Computed values

[PBE] monoclinic TaNbTe5 (No. 6), P = 8 GPa: density ρ = 7.319 g/cm^3, mean distance to the closest neighbouring atom = 2.672 angstrom, shortest Ta nearest-neighbour distance = 2.581 angstrom, longest Ta–X distance (X = first-shell neighbor) = 2.832 angstrom, volume change = -18.26 %
[PBEsol] rhombohedral Pb2SrP2O8 (No. 166): density ρ = 6.702 g/cm^3, mean distance to the closest neighbouring atom = 1.754 angstrom, unit cell dimension a = 5.426 angstrom, c-axis length = 20.17 angstrom, ⟨dNN⟩ (Pb site, 10-fold coordination) = 2.749 angstrom
[r2SCAN] Sr2SnTiO6 (Pmm2): density ρ = 5.691 g/cm^3, mean distance to the closest neighbouring atom = 2.107 angstrom, unit cell dimension a = 3.997 angstrom, length of lattice vector b = 7.957 angstrom, c-axis length = 4.017 angstrom, ⟨dNN⟩ (Sn site, 6-fold coordination) = 2.021 angstrom
[r²SCAN+D3(BJ)] orthorhombic AlB7Sb8 (No. 25): density ρ = 4.610 g/cm^3, mean distance to the closest neighbouring atom = 2.180 angstrom, unit cell dimension a = 3.789 angstrom, length of lattice vector b = 15.41 angstrom, c-axis length = 6.642 angstrom, average distance from the Sb site to its first coordination shell = 2.184 angstrom
[rev-vdW-DF2] tetragonal MgCu3O4 (No. 99): density ρ = 4.700 g/cm^3, mean distance to the closest neighbouring atom = 1.952 angstrom, unit cell dimension a = 3.860 angstrom, c-axis length = 6.614 angstrom, ⟨dNN⟩ (Cu site, 4-fold coordination) = 1.951 angstrom
[PBEsol] cubic Ba2OsH6 (No. 225): density ρ = 6.109 g/cm^3, mean distance to the closest neighbouring atom = 1.980 angstrom, unit cell dimension a = 8.000 angstrom, ⟨dNN⟩ (Ba site, 12-fold coordination) = 2.841 angstrom
[r2SCAN] orthorhombic MoW2Se9 (No. 65): density ρ = 5.041 g/cm^3, mean distance to the closest neighbouring atom = 2.459 angstrom, unit cell dimension a = 9.542 angstrom, length of lattice vector b = 16.52 angstrom, c-axis length = 4.906 angstrom, ⟨dNN⟩ (Se site, 2-fold coordination) = 2.467 angstrom
[PBE] Al2Ti (Immm): density ρ = 3.441 g/cm^3, mean distance to the closest neighbouring atom = 2.781 angstrom, unit cell dimension a = 2.818 angstrom, length of lattice vector b = 3.747 angstrom, c-axis length = 9.309 angstrom, ⟨dNN⟩ (Ti site, 12-fold coordination) = 2.870 angstrom [expt.: Al2Ti (I41/amd): density = 3.512 g/cm³ (X-ray density)]
[PBE] rhombohedral CdS (No. 160): density ρ = 4.595 g/cm^3, mean distance to the closest neighbouring atom = 2.568 angstrom, unit cell dimension a = 4.198 angstrom, c-axis length = 71.84 angstrom, ⟨dNN⟩ (Cd site, 4-fold coordination) = 2.569 angstrom [expt.: CdS (hexagonal, P63mc): density = 4.82 g/cm³ (298 K)]
[PBE] D023 HfAl3: density ρ = 6.266 g/cm^3, mean distance to the closest neighbouring atom = 2.826 angstrom, unit cell dimension a = 3.996 angstrom, c-axis length = 17.23 angstrom, ⟨dNN⟩ (Hf site, 12-fold coordination) = 2.901 angstrom [expt.: density = 6.31 g/cm³ (X-ray), a = 3.988, c = 17.14 Å (powder X-ray diffraction)]
[PBE] tetragonal NaLaPI (No. 123): density ρ = 4.371 g/cm^3, mean distance to the closest neighbouring atom = 3.022 angstrom, unit cell dimension a = 4.274 angstrom, c-axis length = 6.651 angstrom, ⟨dNN⟩ (P site, 6-fold coordination) = 3.123 angstrom
[PBEsol] KLaTi2Se6 (P4/mmm): density ρ = 5.127 g/cm^3, mean distance to the closest neighbouring atom = 2.659 angstrom, unit cell dimension a = 4.968 angstrom, c-axis length = 9.811 angstrom, ⟨dNN⟩ (Ti site, 6-fold coordination) = 2.485 angstrom
[PBEsol] orthorhombic SnSi3O8 (No. 42): density ρ = 2.283 g/cm^3, mean distance to the closest neighbouring atom = 1.636 angstrom, unit cell dimension a = 5.430 angstrom, length of lattice vector b = 12.99 angstrom, c-axis length = 13.65 angstrom, ⟨dNN⟩ (Sn site, 4-fold coordination) = 1.908 angstrom
[PBE] W: density ρ = 18.91 g/cm^3, mean distance to the closest neighbouring atom = 2.757 angstrom, unit cell dimension a = 3.184 angstrom, ⟨dNN⟩ (W site, 8-fold coordination) = 2.757 angstrom [expt.: density = 19.25 g/cm³ (near STP), a = 3.165 Å (bcc, 298 K)]
[r2SCAN] rhombohedral ScAlSiO (No. 166): density ρ = 3.014 g/cm^3, mean distance to the closest neighbouring atom = 2.112 angstrom, unit cell dimension a = 3.814 angstrom, c-axis length = 30.45 angstrom, ⟨dNN⟩ (Si site, 3-fold coordination) = 2.396 angstrom
[PBEsol] tetragonal ScSi2NbO8 (No. 119): density ρ = 4.295 g/cm^3, mean distance to the closest neighbouring atom = 1.704 angstrom, unit cell dimension a = 6.488 angstrom, c-axis length = 5.916 angstrom, ⟨dNN⟩ (Sc site, 8-fold coordination) = 2.189 angstrom
[PBEsol] trigonal Pb4AlGa3Si4H4 (No. 156): density ρ = 6.858 g/cm^3, mean distance to the closest neighbouring atom = 2.090 angstrom, unit cell dimension a = 8.271 angstrom, c-axis length = 4.828 angstrom, ⟨dNN⟩ (Pb site, 3-fold coordination) = 2.444 angstrom
[PBE] trigonal MnTaP2 (No. 164): density ρ = 8.543 g/cm^3, mean distance to the closest neighbouring atom = 2.400 angstrom, unit cell dimension a = 3.315 angstrom, c-axis length = 6.084 angstrom, ⟨dNN⟩ (Ta site, 6-fold coordination) = 2.543 angstrom
[PBEsol] cubic BAl3As4 (No. 215): density ρ = 3.983 g/cm^3, mean distance to the closest neighbouring atom = 2.262 angstrom, unit cell dimension a = 5.465 angstrom
[PBEsol] orthorhombic InNbO4 (No. 65): density ρ = 6.099 g/cm^3, mean distance to the closest neighbouring atom = 2.001 angstrom, unit cell dimension a = 6.763 angstrom, length of lattice vector b = 6.979 angstrom, c-axis length = 3.135 angstrom, ⟨dNN⟩ (In site, 6-fold coordination) = 2.155 angstrom
[PBEsol] rhombohedral FeNi3S8 (No. 148): density ρ = 4.950 g/cm^3, mean distance to the closest neighbouring atom = 2.177 angstrom, unit cell dimension a = 7.737 angstrom, c-axis length = 9.483 angstrom, ⟨dNN⟩ (Ni site, 6-fold coordination) = 2.313 angstrom
[PBEsol] ferroelectric orthorhombic ZrO2: density ρ = 6.119 g/cm^3, mean distance to the closest neighbouring atom = 2.060 angstrom, unit cell dimension a = 5.247 angstrom, length of lattice vector b = 5.039 angstrom, c-axis length = 5.060 angstrom, minimum nearest-neighbour distance for Zr = 2.029 angstrom [expt.: a = 5.26, b = 5.068, c = 5.077 Å (diffraction, on the paper's own axes); ZrO2 (phase not stated): density = 6.1 g/cm³ (ceramic, approximate value)]
[PBE+D3(BJ)] TaMo3S8 (P-6m2): density ρ = 5.693 g/cm^3, mean distance to the closest neighbouring atom = 2.417 angstrom, unit cell dimension a = 3.189 angstrom, c-axis length = 24.02 angstrom, ⟨dNN⟩ (Mo site, 6-fold coordination) = 2.408 angstrom
[PBEsol] In4PAs3 (I212121): density ρ = 5.430 g/cm^3, mean distance to the closest neighbouring atom = 2.591 angstrom, unit cell dimension a = 6.026 angstrom, length of lattice vector b = 6.027 angstrom, c-axis length = 24.09 angstrom
[r2SCAN] monoclinic Au3In2Ag (No. 12): density ρ = 13.04 g/cm^3, conventional unit cell angle β = 123.1 °
[PBEsol] trigonal Al2GaP2As (No. 156): density ρ = 3.408 g/cm^3, mean distance to the closest neighbouring atom = 2.378 angstrom, unit cell dimension a = 3.912 angstrom, c-axis length = 9.581 angstrom, ⟨dNN⟩ (Al site, 4-fold coordination) = 2.391 angstrom
[r2SCAN] tetragonal ScGaN2 (No. 123): density ρ = 5.590 g/cm^3, mean distance to the closest neighbouring atom = 2.193 angstrom, unit cell dimension a = 3.102 angstrom, c-axis length = 4.406 angstrom, ⟨dNN⟩ (Ga site, 6-fold coordination) = 2.197 angstrom
[r2SCAN] orthorhombic ZnGeN2 (No. 33): density ρ = 6.074 g/cm^3, mean distance to the closest neighbouring atom = 1.898 angstrom, unit cell dimension a = 5.447 angstrom, length of lattice vector b = 6.425 angstrom, c-axis length = 5.188 angstrom, minimum nearest-neighbour distance for Zn = 2.026 angstrom [expt.: a = 5.45 Å (powder, neutron diffraction, on the paper's own axes)]
[PBEsol] monoclinic Sc2MgCdAl2O8 (No. 6): density ρ = 4.290 g/cm^3, mean distance to the closest neighbouring atom = 1.945 angstrom, unit cell dimension a = 5.677 angstrom, length of lattice vector b = 3.252 angstrom, c-axis length = 8.767 angstrom, conventional unit cell angle β = 102.3 °
[PBEsol] tetragonal RuSn2 (No. 140): density ρ = 9.768 g/cm^3, mean distance to the closest neighbouring atom = 2.774 angstrom, unit cell dimension a = 6.351 angstrom, c-axis length = 5.706 angstrom, ⟨dNN⟩ (Ru site, 10-fold coordination) = 2.790 angstrom [expt.: a = 6.389, c = 5.693 Å (diffraction)]
[PBE] trigonal NbZrSnO6 (No. 156): density ρ = 6.443 g/cm^3, mean distance to the closest neighbouring atom = 2.143 angstrom, unit cell dimension a = 3.599 angstrom, c-axis length = 9.165 angstrom, ⟨dNN⟩ (Sn site, 8-fold coordination) = 2.360 angstrom
[PBEsol] ZrSiN2O (Cc): density ρ = 3.541 g/cm^3, mean distance to the closest neighbouring atom = 1.730 angstrom, unit cell dimension a = 10.12 angstrom, length of lattice vector b = 5.668 angstrom, c-axis length = 5.345 angstrom, conventional unit cell angle β = 91.33 °